DFT results

When MgZr2O5 (Cmcm) is calculated with PET-MAD-S 1.6 (machine-learned potential), the volume is 13.5 Å³/atom.
We ran HISS on Hf2CuIn (P4/mmm) and found that its calculated band gap is 0.00 eV.
When Zr2TiS3Se3 (R3) is calculated with HSEsol, the calculated band gap is 0.90 eV.
We ran TM on In2Al2AsSb3 (P-4m2) and found that its hole mass (harmonic mean over directions) is 0.111 m_e.
We ran r²SCAN+D3(BJ) on CaMnAs (P4/nmm) (on the lattice of BaMnAs) (remark: doubtful: it relaxed to a cell whose proportions differ from the given one's by over 8%) and found that its magnetic moment is 1.35 μB/atom.
We ran DFT (r2SCAN) on BaCu2InSn (I-4m2) and found that its resistivity times mean free path, ρλ (along c) is 25.40 10⁻¹⁶ Ω m².
We ran hybrid DFT (HSE06) on PtAg3 (C2/m) and found that its volume is 16.8 Å³/atom.
When Ta2NbSb (Ama2) is calculated with DFT (r2SCAN), the electron-phonon coupling constant λ is 0.333 and the electrons' mean free path at 300 K is 5.470 nm.
When InFBrI (R3m) is calculated with SevenNet-l3i5+D3(BJ) (machine-learned potential) (remark: without LO-TO splitting), the highest zone-center phonon is 253 cm-1.
When Nb3Te (Pm-3n) is calculated with PET-OMAD-S (machine-learned potential), the shear modulus (Hill average) is 92.83 GPa, the Young's modulus (Hill average) is 236.2 GPa, the elastic constant C11 is 318.0 GPa, the elastic constant C12 is 100.1 GPa, the elastic constant C44 is 83.41 GPa and the Poisson's ratio (Hill average) is 0.272.
When Zr6GaSb (Pm-3) is calculated with DFT (r2SCAN), the density is 7.125 g/cm³, the mean distance to the nearest neighbour is 2.821 Å, the lattice constant a is 5.563 Å and the mean distance from the Zr site to its 14 nearest neighbours is 3.233 Å.
When C3BrN (P21/m) (at 1 GPa) is calculated with DFT (LDA), the volume is 15.6 Å³/atom.
We ran MACE-MPA-0 (machine-learned potential) on SrCaSn2O6 (Imm2) (remark: without LO-TO splitting) and found that its highest zone-center phonon is 702 cm-1.
When InAl2SbAs2 (Immm) is calculated with DFT (PBEsol), the density of states within about 0.2 eV of the Fermi level is 0.466 states/eV per atom.
When ScAgSe2 (R3m) (+3% uniaxial strain along [0001]) is calculated with DFT (PBEsol) (remark: doubtful), the mean electronic relative permittivity is 10.64 and the long-wavelength refractive index (mean over directions) is 3.262.
When Zr3S3Se2Te (P3m1) is calculated with rVV10, the lowest optical phonon at the zone centre (negative if imaginary) is 21.83 cm⁻¹.
When ordered GaAs0.25Sb0.75 (Pmm2) is calculated with DFT (r2SCAN), the volume is 27.2 Å³/atom.
When SnSb2Te4 (R-3m) (-2.4% biaxial strain in the (0001) plane) is calculated with r²SCAN+rVV10, the strain normal to the (0001) plane is 2.637 %.
We ran SevenNet-l3i5+D3(BJ) (machine-learned potential) on NbRhGe (F-43m) (remark: without LO-TO splitting) and found that its highest zone-center phonon is 206 cm-1.
When TaInS2 (P-6m2) (+2.4% uniaxial strain along [0001]) is calculated with DFT (r2SCAN), the lattice constant a is 3.313 Å, the lattice constant c is 9.011 Å, the density is 6.979 g/cm³, the mean distance to the nearest neighbour is 2.588 Å, the shortest distance from In to its first shell of neighbours is 2.943 Å and the longest distance from In to its first shell of neighbours is 2.943 Å.
When YAuNiGe2 (I-4m2) is calculated with PET-OMat-S (machine-learned potential), the lowest optical phonon at the zone centre (negative if imaginary) is 45.59 cm⁻¹.
We ran hybrid DFT (HSE06) on ScPd4InGa2 (P4/mmm) and found that its density of states within about 0.2 eV of the Fermi level is 0.355 states/eV per atom.
We ran DFT (PBEsol) on Ca4PbTe5 (I4/mmm) (at 1 GPa) (remark: doubtful) and found that its mean electronic relative permittivity is 10.25 and its long-wavelength refractive index (mean over directions) is 3.201.
We ran HLE16 on MgO (P3m1) and found that its mean electronic relative permittivity is 2.458, its long-wavelength refractive index (mean over directions) is 1.568 and its birefringence (extraordinary less ordinary index) is 0.009. Experimentally, MgO (Fm-3m) has an electronic permittivity of 2.95 (table mostly at 300 K) and a refractive index of 1.73 (at 589 nm).
We ran OFR2 on ScInBiO2 (I4mm) and found that its density of states within about 0.4 eV of the Fermi level is 0.204 states/eV per atom.
We ran DFT (PBEsol) on Pd4AuCu (P4/mmm) and found that its lowest optical phonon at the zone centre (negative if imaginary) is 67.48 cm⁻¹, its resistivity from phonons at 300 K (in the basal plane) is 7.500 μΩ cm, its resistivity from phonons at 300 K (along c) is 8.579 μΩ cm, its electron-phonon coupling constant λ is 0.218 and its electrons' mean free path at 300 K is 13.81 nm.
We ran hybrid DFT (HSE06) on CsRb2TaSe4 (I-42m) (on the lattice of CsRb2TaPo4) and found that its calculated band gap is 2.96 eV.
We ran DFT (PBEsol) on Pb2BiNbO6 (P4/mmm) (remark: without LO-TO splitting) and found that its highest zone-center phonon is 703 cm-1.
When Sr2CaSe3 (P-3m1) is calculated with WC, the electron effective mass is 0.39 m_e.
We ran DFT (r2SCAN) on Mg5Li (P-62m) and found that its resistivity times mean free path, ρλ (along c) is 12.87 10⁻¹⁶ Ω m².
When GaAl2N3 (Imm2) (at 3 GPa) is calculated with HSE06+BSE, the refractive index at 589 nm with excitons is 2.291. Experimentally, GaAl2N3 (alloy, P63mc) has a refractive index of 2.176 (film, in the basal plane, prism coupling at 632.8 nm).
We ran rVV10 on GeSSe (P21/m) and found that its lowest optical phonon at the zone centre (negative if imaginary) is 77.54 cm⁻¹.